DFT results

Crystal, Symmetry, Case, Method, Remark, Result, measured
monoclinic Fe3Te4, "C2/m, no. 12", -, WC, not the ground state, net magnetic moment μ 0.51 μB per atom, -
triclinic C7H6ClNO4S, "P-1, no. 2", -, rVV10, -, average volume per atom 10.8 Å3/atom, "volume 11.39 Å³/atom (298 K, diffraction)"
C15 Cr2Zr, -, -, PBEsol, -, Poisson's ratio from the Hill-averaged bulk and shear moduli 0.371; vL (polycrystal) 6.005 km s⁻¹; vt (polycrystal) 2.718 km s⁻¹; Debye temperature from elastic constants 373.6 K, -
Cu5Al4, I4/mmm, "-3% uniaxial strain along [100], other dimensions held", mBEEF, -, electronic density of states near the Fermi level (within about 0.2 eV) 0.292 states/eV per atom, -
cubic inverse perovskite Ca3GeO, -, at 1 GPa, r2SCAN-L, -, average volume per atom 20.4 Å3/atom, Ca3GeO (Pm-3m) at ambient pressure: volume 21.14 Å³/atom (diffraction)
CuAs2O4, P42/mbc, -1.5% biaxial strain in the (110) plane, r2SCAN+D3(BJ), -, hole conductivity effective mass (directional harmonic mean) 2.576 m₀; largest atomic spin magnetic moment 0.675 μ_B; strain energy 3.359 meV/atom; avg. in-plane stress (+ = tension) -2.231 GPa, -
TiNb6Pb, Amm2, -, MACE-MPA-0 (machine-learned potential), -, G_VRH 44.24 GPa; VRH Young's modulus 121.5 GPa; Poisson's ratio from the Hill-averaged bulk and shear moduli 0.374; vL (polycrystal) 4.930 km s⁻¹; vt (polycrystal) 2.215 km s⁻¹; Debye temperature from elastic constants 280.2 K, -
monoclinic Re2Mo2S5TeSe2, "Pm, no. 6", +1.5% uniaxial strain along [100], r2SCAN+D3(BJ), -, average volume per atom 19.5 Å3/atom, -
monoclinic SnSi3S8, "C2, no. 5", -, PBEsol, -, formation energy per atom -0.58 eV/atom, -
rhombohedral SnMgBr6, "R-3, no. 148", -, PBEsol, -, G_VRH 14.85 GPa; VRH Young's modulus 36.97 GPa; single-crystal elastic constant C11 38.15 GPa; single-crystal elastic constant C12 10.23 GPa; single-crystal elastic constant C13 18.43 GPa, -
monoclinic Al5Ni3Pt2, "P2/m, no. 10", +2.4% uniaxial strain along [001], r2SCAN, -, computed VBM–CBM gap 0.00 eV, -
trigonal BiRhBaO6, "P-31c, no. 163", -, PBEsol, -, formation energy per atom -1.30 eV/atom, -